DFT results

* SrIr2 (Fd-3m): DFT-r2SCAN volume per atom 19 Å³ per atom
* LuHgSn (#216): DFT (LDA) volume per atom 25 Å³ per atom
* CsO (#194): DFT-PBE volume per atom 27 Å³ per atom; vs lab value: CsO (Immm): volume 26.11 Å³/atom (diffraction)
* CsCl-type RuZr: DFT-r2SCAN volume per atom 17 Å³ per atom; vs lab value: volume 17.21 Å³/atom (diffraction)
* BeZnS$_{2}$ (#156), (0001) plane strained biaxially by +1.5%: DFT-PBE volume per atom 18 Å³ per atom
* TiAg (#129): DFT-PBEsol volume per atom 16 Å³ per atom; vs lab value: TiAg (P4/mmm): volume 17.17 Å³/atom (diffraction)
* Hf$_{2}$TiC$_{2}$N (#164): PW91 volume per atom 12 Å³ per atom
* CuAu-I GaAlAs$_{2}$, uniaxially strained by +1.6% along [001]: DFT-r2SCAN volume per atom 23 Å³ per atom
* Nb (Im-3m), at 10 GPa: PET-OMat-S (machine-learned potential) volume per atom 17 Å³ per atom; vs lab value: Nb (Im-3m) at ambient pressure: volume 18.07 Å³/atom (diffraction)
* rocksalt NbC (#225), uniaxially strained by +1.5% along [001]: DFT (LDA) volume per atom 11 Å³ per atom; vs lab value: unstrained NbC (Fm-3m): volume 11.16 Å³/atom (diffraction)
* rocksalt CaO (#225), uniaxially strained by -1.5% along [001]: PET-MAD-S 1.6+D3(BJ) (machine-learned potential) volume per atom 13 Å³ per atom; vs lab value: unstrained CaO (Fm-3m): volume 13.92 Å³/atom (298 K, diffraction)
* Y2ScInN4 (R-3m): DFT (LDA) volume per atom 13 Å³ per atom
* cubic AlP, uniaxially strained by +0.8% along [001]: DFT (LDA) volume per atom 20 Å³ per atom
* C54-TiSi$_{2}$, (001) plane strained biaxially by -2%: BLYP volume per atom 15 Å³ per atom; vs lab value: unstrained TiSi2 (Fddd): volume 14.14 Å³/atom (diffraction)
* CsCl-type VRu: LAK volume per atom 14 Å³ per atom; vs lab value: volume 13.50 Å³/atom (diffraction)
* TiVC$_{2}$ (#123): PET-OMAD-S (machine-learned potential) volume per atom 9 Å³ per atom